Calculated properties

[DFT-HSE06] 4H-SZn (space group P6_3mc), starting from the P63mc structure: theoretical smallest direct gap = 3.270 eV; vs measured: band gap 3.85 eV (4H)
[r²SCAN+rVV10] tetragonal BrCl4Li5 (space group I4/mmm), at a pressure of 8 GPa: theoretical smallest direct gap = 6.966 eV
[DFT-r2SCAN] tetragonal N4PbSi2 (space group I-42d): theoretical smallest direct gap = 1.473 eV
[PBE0@PBE] Bi3InSSeTe4, free-standing 2D crystal: theoretical smallest direct gap = 2.331 eV
[HSE06@PBE] orthorhombic CdO3Sn (space group Pnma): theoretical smallest direct gap = 2.460 eV; vs measured: band gap 3.0 eV (powder)
[GW (G₀W₀@PBE)] hexagonal MoSeTe (space group P-6m2) (remark: doubtful): theoretical smallest direct gap = 1.279 eV
[HSEsol] γ-BrCu (space group F-43m), +2% biaxial strain in (111), no Poisson relaxation: theoretical smallest direct gap = 1.973 eV; vs measured: unstrained BrCu (F-43m): band gap 2.94 eV (298 K)
[DFT-PBE] monoclinic Al2GaInN4 (space group Pm), (010) biaxial strain, ε = +1.2%: theoretical smallest direct gap = 1.607 eV
[HSE06@PBE] orthorhombic Al2AsInP2 (space group Imm2), in the GaAl2P2As lattice: theoretical smallest direct gap = 1.774 eV
[GW (G₀W₀@PBE)] rhombohedral CsF6Sb (space group R-3): theoretical smallest direct gap = 9.571 eV
[DFT-PBE] tetragonal BaO2STi (space group P4/mmm), at a pressure of 10 GPa: theoretical smallest direct gap = 0.822 eV
[GW (G₀W₀@PBE)] tetragonal BrIKRb (space group P4/mmm), (001) biaxial strain, ε = +3.6%: theoretical smallest direct gap = 6.111 eV